Simulation summary

When the (010) surface of SnGeSi in Cm (8.4 Å film, hydrogen-capped) is calculated with HSEsol, the ionization potential is 5.08 eV.
We ran PBEsol on the (11-20) face of trigonal Li3LaCSe in #156 (film thickness 8.1 Å) and found that its ionization potential is 3.28 eV.
We ran PBEsol on the (11-20) face of trigonal ordered PbS0.5Te0.5 in #156 (film thickness 8.6 Å) and found that its ionization potential is 4.49 eV.
We ran revPBE on a nanosheet of orthorhombic boron nitride (BN) in #42 (layer count 2) and found that its ionization potential is 5.65 eV.
When a neutral Bi-on-Sb antisite defect (Bi_Sb) in a sheet of BiSbTe3 (20-atom host supercell) is calculated with LDA, the ionization potential is 5.48 eV.
When the (010) surface of LaSbO4 in Pbcn (19.4 Å film) is calculated with r²SCAN, the ionization potential is 5.47 eV.
When the (10-10) face of trigonal magnesium zinc oxide (MgZn5O6) in #157 (film thickness 14.6 Å) is calculated with HSE06@PBE, the ionization potential is 7.73 eV.
We ran PBE0@PBE on a nanosheet of monoclinic ordered GeAs0.5P0.5 in #8 (layer count 2) (remark: doubtful) and found that its ionization potential is 5.22 eV.
When a slab cut parallel to the (110) plane of indium antimonide (InSb) (approximately 9 Å thick) is calculated with PBE0@PBE, the ionization potential is 5.16 eV.
We ran HSE06@PBE on the (1 1 0) face of tetragonal ordered Sr0.5Ca0.5Te in #123 (film thickness 16.2 Å) and found that its ionization potential is 4.99 eV.
We ran PBEsol on the (0001) face of α-gallium(III) oxide (film thickness 9.0 Å) and found that its ionization potential is 6.97 eV.
When a nanosheet of orthorhombic ordered W0.5Mo0.5O3 in #26 (1-layer) is calculated with PBE0@PBE (remark: doubtful), the ionization potential is 10.33 eV.
We ran PW91 on the (11-20) surface of AgInTe2 in R3m (4.6 Å film) and found that its ionization potential is 5.45 eV.
We ran r²SCAN on the (100) surface of ThGeO4 in I41/amd (10.9 Å film) and found that its ionization potential is 7.29 eV.
When the (1 0 0) face of orthorhombic Ga2NP in #31 (film thickness 7.0 Å) is calculated with PBE+D4, the ionization potential is 5.58 eV.
When the (100) surface of Ge3Si in C2/m (13.0 Å film, hydrogen-capped) is calculated with HSE06@PBE, the ionization potential is 4.75 eV.
When a nanosheet of orthorhombic arsenic(III) oxide (As2O3) in #43 (layer count 3) is calculated with r2SCAN+rVV10, the ionization potential is 6.21 eV.
When the (1 1 1) face of c-silicon (hydrogen-terminated film, 9.5 Å thick) is calculated with HSE06, the ionization potential is 5.23 eV.
We ran PBE on the (1 0 0) face of tetragonal lead tin titanium oxide (Pb2SnTiO6) in #87 (film thickness 8.5 Å) and found that its ionization potential is 5.84 eV.
When the (1 0 0) face of t-hafnia (film thickness 5.4 Å) is calculated with PW91, the ionization potential is 4.62 eV.
When a slab cut parallel to the (001) plane of indium(I) iodide (InI) (thickness ~12 Å, Tl replacing the outermost In atoms) is calculated with PBE, the ionization potential is 4.96 eV.
When a nanosheet of orthorhombic MoSeTe in #31 (1-layer) is calculated with rVV10 (remark: doubtful), the ionization potential is 5.06 eV.
When the (1 0 0) face of orthorhombic mercuric sulfate (HgSO4) in #31 (film thickness 13.1 Å) is calculated with PBE, the ionization potential is 7.54 eV.
When the (0 1 0) face of monoclinic lanthanum yttrium oxide (LaYO3) in #11 (film thickness 5.6 Å) is calculated with r²SCAN, the ionization potential is 3.96 eV.
We ran LDA on a nanosheet of GST124 (GeSb2Te4) (remark: doubtful) and found that its ionization potential is 4.79 eV.
When the (11-20) surface of MgHgSe2 in P3m1 (6.4 Å film) is calculated with HSE06@PBE, the ionization potential is 6.27 eV.
We ran PBE on the (10-10) face of zincite (zinc oxide) (film thickness 5.6 Å) and found that its ionization potential is 6.02 eV. When it is measured, the ionisation energy is 7.82 eV ((10-10) face).
When a slab cut parallel to the (001) plane of silver chloride (AgCl) (approximately 11 Å thick) is calculated with HSE06, the ionization potential is 6.40 eV.
When a sheet of Ga2TeSe is calculated with PBEsol (remark: doubtful), the ionization potential is 5.06 eV.
When the (001) surface of ZnSiO3 in C2/m (22.1 Å film) is calculated with PBEsol, the ionization potential is 7.66 eV.
We ran PBEsol on the (0 1 0) face of monoclinic In2AlP2As in #8 (film thickness 4.1 Å) and found that its ionization potential is 5.48 eV.
We ran rSCAN on a nanosheet of monoclinic tin platinum selenide (SnPtSe4) in #12 (1-layer) and found that its ionization potential is 5.81 eV.